Calculated properties

Compound & Space group & Case & Theory & Remark & Result & observed \\
\hline
NbWMoNi & F-43m & - & MACE-MPA-0 (machine-learned potential) & without LO-TO splitting & highest Γ-point phonon frequency 185 cm⁻¹ & - \\
body-centered cubic Nb & - & ε$_{biax}$ = +1.5% in the (001) plane & GGA-PBE & - & average DOS within approximately ±0.2 eV of the Fermi level 1.517 states/eV per atom; mean carrier speed at the Fermi energy 5.519 10⁵ m/s; directionally averaged bare plasma frequency 9.232 eV; ω$_{p}$ (basal plane) 9.130 eV; ω$_{p}$ ∥ c 9.433 eV; direction-averaged ρλ 3.882 10⁻¹⁶ Ω m² & unstrained Nb (Im-3m): plasma energy = 7.21 eV (from infrared Drude fit, optical), plasma energy = 7.91 eV (from infrared Drude fit, optical), product of resistivity and mean free path = 3.7 10⁻¹⁶ Ω m² (the empirical constant of Goodman and Kuhn) \\